Simulation summary

r2SCAN run on Pr₂Tl in Pmmn, #59 finished: elastic stiffness C11 = 77.6 GPa, elastic stiffness C12 = 22.3 GPa, elastic stiffness C13 = 48.3 GPa, elastic stiffness C22 = 83.0 GPa, elastic stiffness C23 = 25.0 GPa, elastic stiffness C33 = 84.5 GPa
r2SCAN run on La₂Pt₄AlGe₃ in P-4m2, #115 finished: unscreened plasma frequency = 4.19 eV, RMS Fermi velocity = 4.94 ×10⁵ m/s, interconnect figure of merit ρλ = 14.8 ×10⁻¹⁶ Ω m², smallest principal plasma frequency = 2.48 eV, largest principal plasma frequency = 4.82 eV, product of resistivity and electron mean free path along the most favourable axis = 11.1 ×10⁻¹⁶ Ω m²
r²SCAN+rVV10 run on FeTaSe₃ in Cmc2₁, #36 finished: volume = 21.7 Å³ per atom
r2SCAN run on MnIr2Ga8 in C2/m finished: number of 4p electrons per gallium atom in filled states = 2.0, occupied Ga 4p band center relative to the Fermi level = -3.95 eV
r2SCAN run on FeRh₂Se₄ in C2/m, #12 finished: calculated band gap Eg = 0.07 eV
r2SCAN run on diopside-type CaMgGe₂O₆ finished: ΔE_hull = 0.0 meV atom⁻¹, cohesive energy Ec = 5.32 eV per atom, volumetric mass density = 4.28 g cm⁻³
r2SCAN run on La₂Ni₄SnSb₃ in P-4m2, #115 finished: N(EF) with SOC = 0.53 per eV per atom
r²SCAN+rVV10 run on BaScSe₃ in C2/m, #12 finished: Pugh's ratio B/G = 2.00, vl = 3.64 km/s, transverse speed of sound = 1.99 km/s, average speed of sound = 2.22 km/s, Debye temperature (ΘD) = 215 K, κph,min = 0.45 W/(m K)
r2SCAN run on Ca2MgAsN in P4/mmm finished: Ca 3d contribution to N(EF) in states per eV per Ca atom = 0.002, As 4s contribution to N(EF) in states per eV per As atom = 0.00, As 4p contribution to N(EF) in states per eV per As atom = 0.018, N 2p contribution to N(EF) in states per eV per N atom = 0.001
r2SCAN run on MgGaAl in Pnma, #62 finished: elastic stiffness C44 = 17.6 GPa, elastic stiffness C55 = 33.7 GPa, elastic stiffness C66 = 24.7 GPa
HSE06 run on PbHg₂TeO₆ in R-3, #148 finished: calculated min. direct gap = 2.83 eV, calculated E_gap with SO coupling = 2.16 eV, calculated minimum direct band gap with spin-orbit coupling = 2.76 eV
HSE06 run on C11H12ClF3N2O2RuS in P-1 finished: calculated band gap Eg = 4.06 eV
r²SCAN+rVV10 shifted to the HSE06 gap run on Nb(AsF₆)F₄ in P-1, #2 finished: photon energy hν at the 1 per micron onset of direct absorption = 7.15 eV, calculated absorption onset energy minus bandgap = 0.13 eV, photon energy hν at the 10 per micron onset of direct absorption = 7.89 eV, direct absorption coefficient at 589 nm = 0.00 per μm, theoretical maximum power conversion efficiency of a 0.5 μm thick solar cell from direct absorption = 0.0 %
r2SCAN run on Zr2CoH5 in P4/ncc finished: volume = 8.4 Å³ per atom; vs expt.: volume 8.40 Å³/atom (diffraction)
r2SCAN run on Ca4IrAg in C2/c finished: L* (CIELAB colour) = 80, CIELAB red-green coordinate a* = -1, b* value = 10, C* = 10
r²SCAN+U run on Na₂InCrF₈ in Cmmm, #65 finished: effective hole mass parallel to a = 28 m0